Calculated properties

formula	symmetry	case	functional	volume [Å³ per atom]	lab value
SrAgP	#187	-	MS-PBEl	24.1	SrAgP (P63/mmc): volume = 23.09 Å³/atom (diffraction)
Sc2NS	R-3m	-	SevenNet-l3i5 (machine-learned potential)	14.3	-
TaRhCo	#194	under biaxial strain of -1.5% in the (0001) plane	PBEsol	13.2	-
Ba3NiO4	R-3c	-	HSE06	18.4	-